compound & space group & case & method & calculated band gap E$_{g}$ [eV] & expt. \\
\hline
AlIn2Ga3As6 & P31m & - & DFT (r2SCAN) & 0.51 & - \\
CuSn$_{4}$ & Ccce & (110)-oriented surface, 11.1 Å slab & WC & 0.00 & - \\
SnSiO4 & P-421m & (100) surface, 8.9 Å film & HSE06@PBE & 3.76 & - \\
Ga$_{2}$AlN$_{3}$ & P3m1 & (11$\bar{2}$0)-oriented surface, 9.5 Å slab & hybrid DFT (HSE06) & 2.96 & Ga2AlN3 (alloy, P63mc): band gap = 4.09 eV (film, photoluminescence peak) \\
orthorhombic TiNiSi & Pnma & - & PW91 & 0.00 & - \\
ferroelectric LiTaO3 & R3c & (11-20) surface, 5.1 Å film & DFT (PBEsol) & 3.87 & bulk LiTaO3 (near-stoichiometric ferroelectric LiTaO3, R3c): optical gap = 4.7 eV (UV-visible-NIR absorption) \\
SnSi3 & P2/m & (100) surface, 5.7 Å film, hydrogen-capped & HSE06@PBE & 1.98 & - \\
aluminum phosphide (AlP) & R$\bar{3}$m & (0001)-oriented surface, 19.7 Å slab & revTPSS & 0.00 & bulk AlP (F-43m): band gap = 2.45 eV (300 K, indirect absorption edge) \\
ordered In$_{0.5}$Al$_{0.5}$P & Pmn2$_{1}$ & - & DFT (PBEsol) & 1.46 & In0.5Al0.5P (zincblende random alloy, F-43m): smallest direct gap = 2.6 eV (film, low-temperature optical absorption) \\
CaZn$_{2}$As$_{2}$ & P$\bar{3}$m1 & (10$\bar{1}$1)-oriented surface, 9.7 Å slab & HSE06@PBE & 1.50 & - \\
Sb2SSeTe & R3m & - & HSE06@PBE & 0.79 & - \\
MgCdAl$_{4}$O$_{8}$ & F$\bar{4}$3m & - & HSE06@PBE & 5.29 & - \\
TiSn$_{2}$S$_{6}$ & C2/m & 2D form, 2-layer & DFT (PBEsol) & 0.48 & - \\
YAl$_{3}$N$_{4}$ & C2/m & (100)-oriented surface, 9.9 Å slab & HSE06@PBE & 2.32 & - \\
ordered Hf$_{0.5}$Ti$_{0.5}$S$_{2}$ & P2/m & 2D form, 3-layer & GLLB-SC & 0.91 & - \\
ZrTiO4 & Pc & (010) surface, 14.8 Å film & DFT (LDA) & 2.70 & bulk ZrTiO4 (alloy, Pbcn): band gap = 3.65 eV (diffuse reflectance at room temperature) \\